DFT results

With r²SCANh, we obtain for Y3Ga5O12 garnet a volume of 11.5 Å³/atom. Measurements on Y3Ga5O12 (Ia-3d) find a volume of 11.55 Å³/atom (diffraction). Calculations on trigonal B2GaP2Sb (No. 156) with GGA-PBEsol yield a volume of 16.4 Å³/atom. With CHGNet 0.3.0 (machine-learned potential), we obtain for cubic GaHf4O8 (No. 216) a volume of 15.4 Å³/atom. Calculations on beta-tungsten monoboride ((001) biaxial strain, ε = +2.4%) with r²SCAN+SOC yield a volume of 10.6 Å³/atom. Measurements on unstrained WB (I41/amd) find a volume of 10.27 Å³/atom (diffraction). Calculations on rhombohedral Mg2Pb3SSe4 (No. 160) with HSE yield a volume of 32.6 Å³/atom. Calculations on LiS (P63/mmc) with r²SCAN yield a volume of 16.3 Å³/atom. Calculations on Pd3B2 (Imma) with MACE-MPA-0 (machine-learned potential) yield a volume of 12.5 Å³/atom. Calculations on calcium ferrite-type CaAl2O4 (Pnma) (-1.5% biaxial strain in the (001) plane) with r²SCAN yield a volume of 9.2 Å³/atom. As measured, unstrained CaAl2O4 (P21/c) has a volume of 12.73 Å³/atom (diffraction). With r²SCAN, we obtain for Rb2TeO2F4 (I4/m) (-1.5% uniaxial strain along [100]) a volume of 18.8 Å³/atom. With GGA-PBEsol, we obtain for triclinic AuCaIn4IrSr (No. 1) ((001) biaxial strain, ε = +2%) a volume of 23.7 Å³/atom. Calculations on tetragonal AuH6LiRb2 (No. 139) (+1% strain applied along the [100] axis) with PET-OMat-S (machine-learned potential) yield a volume of 16.7 Å³/atom. With r²SCAN, we obtain for orthorhombic Al3Pd5 (No. 65) a volume of 14.3 Å³/atom.